Simulation summary

orthorhombic VSnS4 (110) (Imma, No. 74), film thickness 4.9 Å | HSE06 (remark: doubtful) | EA 5.4 eV
monoclinic Cd2SSe (Cm, No. 8), neutral missing cadmium atom (site 2 of 4), 32 atoms per supercell, pure elements as reference | PBEsol | E_form 3.7 eV
rhombohedral gallium monosulfide (GaS) (R-3m, No. 166), aluminum-for-sulfur substitution, substitution level 1/26 | r²SCAN+rVV10 | cell spin magnetic moment 1 μ_B | max. atomic spin moment m_s 0.142 μ_B
tetragonal MoRuAl (110) (I4mm, No. 107), film thickness 10.4 Å | r2SCAN | vacuum work function 4.6 eV
trigonal Hf5Zr3C8 (P3m1, No. 156), vanadium-for-zirconium substitution (site 2 of 3), substitution level 1/9 | r2SCAN | unit-cell edge length a 3.320 Å | cell length c 20.93 Å | average distance from the impurity site to the 6 nearest atoms 2.200 Å | volumetric strain based on volume per atom -1.366 %
Pt2SSe2Te (P21), sheet, 4 layers | LDA (remark: doubtful) | ionization energy 5.8 eV
tetragonal Np2SO (P4/mmm, No. 123) | r2SCAN | near-Fermi-level density of states (DOS, window half-width ≈ 0.4 eV) 0.977 states/eV per atom | spin polarisation in the vicinity of the Fermi level 57.18 % | max. atomic spin moment m_s 3.683 μ_B | mixing energy relative to NpS and NpO in the Fm-3m structure 161.8 meV per atom
monoclinic TiNi2Te3 (P2_1/m, No. 11), hafnium-for-titanium substitution, substitution level 1/4 | HSE06 (remark: doubtful: it includes the strain energy of another functional's geometry) | substitutional energy -0.3 eV
tetragonal ScRuNiSi2 (100) (I-4m2, No. 119), film thickness 9.6 Å | PBEsol | surface energy σ 2.3 J/m²
orthorhombic GaAlS3 (010) (Pnma, No. 62), film thickness 5.3 Å | HSE06 | ionization energy 7.1 eV
monoclinic Cs2KRbTe6 (Cm, No. 8) | MS2 (remark: doubtful) | orientationally averaged effective hole mass (harmonic average) 1.063 m₀
hexagonal MnAuCu6 (P-6m2, No. 187), neutral manganese-on-copper antisite defect (site 1 of 2), simulation box of 24 atoms | BEEF-vdW (remark: not the ground state) | near-Fermi-level density of states (DOS, window half-width ≈ 0.4 eV) 0.468 states/eV per atom | spin polarisation in the vicinity of the Fermi level -32.12 % | cell spin magnetic moment 15.41 μ_B | max. atomic spin moment m_s 3.704 μ_B
tetragonal Sc2Pd2Ag (P4/mbm, No. 127), zinc-for-palladium substitution, substitution level 1/12 | rMS-RPBEl (remark: doubtful: it includes the strain energy of another functional's geometry) | substitutional energy 1.0 eV
triclinic SrCaGe4O10 (P1, No. 1) | LDA | volume 11 Å³/atom
fcc metallic silver, substitutional rhenium, substitution level 1/27 | PBEsol (remark: doubtful) | substitutional energy 3.4 eV
hexagonal titanium monosulphide (TiS) (P-6m2, No. 187) | PBEsol | volume 14 Å³/atom [experiment: TiS (R-3m): volume 14.86 Å³/atom (diffraction)]